We ran r²SCAN on ordered Sn0.125Si0.875C [F-43m, #216] and found that its volume is 11.0 Å³/atom.

We ran HSE06@PBE on neutral V_O (4-fold site) in LaYO3 (lanthanum yttrium oxide) [P3m1, #156] (30-atom simulation cell) and found that its calculated widest gap near the Fermi level is 3.973 eV and its calculated gap between filled and empty levels is 1.376 eV.

We ran GGA-PBE on ordered In0.5Ga0.5Sb0.25P0.75 [Fmm2, #42] (remark: doubtful: it includes the strain energy of another functional's geometry) and found that its energy of mixing from InGaSb2 and InGaP2 in the P-4m2 structure is 33.38 meV/atom.

We ran GGA-PBEsol on a (10-10)-oriented surface of PtFe intermetallic [R-3m, #166] (film thickness 3.9 Å) and found that its magnetic moment is 1.75 μB/atom.

We ran GGA-PBEsol on Br_Cl (next to 2 K and 4 Rb) in potassium rubidium chloride K2RbCl3 [I4/mmm, #139] (1 out of 15) and found that its calculated widest gap near the Fermi level is 4.853 eV and its calculated gap between filled and empty levels is 4.853 eV.

When cubic K2SiF6 [Fm-3m] is calculated with HSE06@PBE, the calculated widest gap near the Fermi level is 9.935 eV and the calculated gap between filled and empty levels is 9.935 eV. Measurements on it find an optical gap of 9.6 eV (powder, 7.3 K, exciton peak in synchrotron VUV luminescence excitation spectrum).

When neutral O_i in BaS2 (barium disulfide) [C2/c, #15] (S-rich limit, 24-atom supercell) is calculated with r2SCAN+rVV10, the formation energy is -1.19 eV.

When a free-standing 2D crystal of Bi3SbTe6 [Cm, #8] (2L) is calculated with HSE03, the calculated band gap is 0.70 eV.

When a neutral Al-on-Ga antisite (site 1 of 2) in ScGa2AlN4 [P3m1] (32-atom cell) is calculated with HSE, the calculated widest gap near the Fermi level is 3.727 eV and the calculated gap between filled and empty levels is 3.727 eV.

We ran r²SCAN on CrB-type ZrNi and found that its volume is 16.5 Å³/atom. When ZrNi (Cmcm) is measured, the volume is 16.65 Å³/atom (diffraction).

We ran r²SCAN on the palladium aluminum iodide Pd5AlI2 [I4/mmm, #139] (remark: doubtful: it includes the strain energy of another functional's geometry) and found that its formation energy is -0.49 eV/atom.

When La9Pd5Pt intermetallic [P1, #1] is calculated with r²SCAN, the mean distance from Pd to its 9 nearest neighbours is 3.154 Å.

When ordered Cd0.5Zn0.5S0.5Se0.5(11-20) surface [R3m, #160] (film thickness 8.0 Å) is calculated with HSE06@PBE, the calculated band gap is 2.70 eV. Experiment gives Cd0.5Zn0.5S0.5Se0.5 (wurtzite, P63mc) a band gap of 2.45 eV (film, 300 K, optical transmission).

We ran r²SCAN on As substituting for S in WMo3STe7 [Pm] (1 in 4) and found that its density of states within about 0.4 eV of the Fermi level is 0.287 states/eV per atom.

We ran r²SCAN on Nb_W in TaWMo intermetallic [I4mm, #107] (11.1% Nb substitution) and found that its lattice constant a is 3.200 Å, its lattice constant c is 9.667 Å, its mean distance from the doped site to its 14 nearest neighbours is 2.972 Å and its change in volume per atom is 0.633 %.

We ran DFT-LDA on the (110) surface of Sc3InN4 [P4/mmm] (4.6 Å film) (remark: doubtful: it includes the strain energy of another functional's geometry) and found that its surface energy is 1.43 J/m2.